First-principles data

formula, space group, system, theory, remark, result, expt.
elpasolite Cs2KInF6, -, applied [110]–[001] shear of +1.5%, GGA-PBE, doubtful, hole mass (harmonic mean over directions) 6.934 m_e, -
HfZrGe2O8, Pmm2, -, DFT-LDA, -, hole mass (harmonic mean over directions) 1.558 m_e, -
NaLiBi2O6, R3, -, GGA-PBEsol, doubtful, hole mass (harmonic mean over directions) 6.401 m_e, -
W3MoSe8, Pmm2, -1.5% biaxial strain in the (010) plane, rev-vdW-DF2, doubtful, hole mass (harmonic mean over directions) 1.046 m_e, -
Mg4CdHgO6, P2/m, -, GGA-PBEsol, doubtful, hole mass (harmonic mean over directions) 1.053 m_e, -
Zr2TiGeO8, Cm, -1.2% biaxial strain in the (010) plane, GGA-PBEsol, doubtful, hole mass (harmonic mean over directions) 4.216 m_e, -
SnSi5Ge6, Cm, "uniaxial ε_[010] = +1%, ε_⊥ = 0", GFN1-xTB (tight binding), doubtful: the gap is so narrow that the bands may be inverted, hole mass (harmonic mean over directions) 0.194 m_e, -
HfSn2SiO8, Pmmm, under biaxial strain of -2% in the (001) plane, GGA-PBEsol, -, "hole mass (harmonic mean over directions) 2.029 m_e; energy relative to the unstrained cell 18.69 meV/atom; mean in-plane stress, positive in tension -13.45 GPa", -
alpha-GeTe, R3m, "+1.6% (11-20) biaxial strain, out-of-plane dimension fixed", DFT-LDA, -, "hole mass (harmonic mean over directions) 0.164 m_e; energy relative to the unstrained cell 4.402 meV/atom; mean in-plane stress, positive in tension 1.618 GPa", "GeTe (R3m): hole mass 0.3 m_e (2e+20 carriers per cm³, density-of-states)"
MnO2, P42nm, -, PBE+U, -, hole mass (harmonic mean over directions) 1.652 m_e; largest spin moment on one atom 2.807 μB, "MnO2 (rutile, P42/mnm): ordered moment 2.34 μB (for Mn, neutron scattering)"
Pb3ZrTi2O9, P4mm, -, GGA-PBE, -, hole mass (harmonic mean over directions) 0.608 m_e, -
HfGeO4, Pmn2_1, -, GGA-PBEsol, -, hole mass (harmonic mean over directions) 1.726 m_e, -
ordered Hf0.5Zr0.5S1.5Se0.5, P3m1, -, DFT-LDA, doubtful: the gap is so narrow that the bands may be inverted, hole mass (harmonic mean over directions) 0.275 m_e, -
Al3B5N8, Imm2, -, r2SCAN meta-GGA, -, hole mass (harmonic mean over directions) 1.414 m_e, -
LaYAl2O6, I-42m, -, r2SCAN meta-GGA, doubtful, hole mass (harmonic mean over directions) 1.127 m_e, -
AlB7N8, Imm2, -, LAK, doubtful, hole mass (harmonic mean over directions) 1.281 m_e, -
GeSO3, P2_1/m, -, TPSS, -, hole mass (harmonic mean over directions) 1.549 m_e, -
SiBr4, P21/c, -0.75% uniaxial strain along [001], r2SCAN+rVV10, -, hole mass (harmonic mean over directions) 2.604 m_e, -
K4PbTe3, I4/mcm, -, GGA-PBEsol, -, hole mass (harmonic mean over directions) 0.204 m_e, -
Mg4TiN4, P-43m, -, GGA-PBEsol, -, hole mass (harmonic mean over directions) 1.202 m_e; shear modulus (Hill average) 79.30 GPa; Young's modulus (Hill average) 198.7 GPa; elastic constant C11 251.0 GPa; elastic constant C12 75.63 GPa, -
La4LuSc3O12, P-1, "uniaxial ε_[001] = +2%, ε_⊥ = 0", r2SCAN meta-GGA, doubtful, hole mass (harmonic mean over directions) 1.144 m_e, -
ordered ScIn0.5Ga0.5O3, R3, "uniaxial ε_[1-100] = +3%, ε_⊥ = 0", r2SCAN meta-GGA, doubtful, hole mass (harmonic mean over directions) 2.049 m_e, -
Sc3In2N5, I4/mmm, +1.5% uniaxial strain along [001], GGA-PBE, -, "hole mass (harmonic mean over directions) 0.530 m_e; energy relative to the unstrained cell 1.731 meV/atom; uniaxial stress, positive in tension 3.102 GPa", -
Ge3C5, P-43m, -, r2SCAN meta-GGA, -, hole mass (harmonic mean over directions) 0.481 m_e, -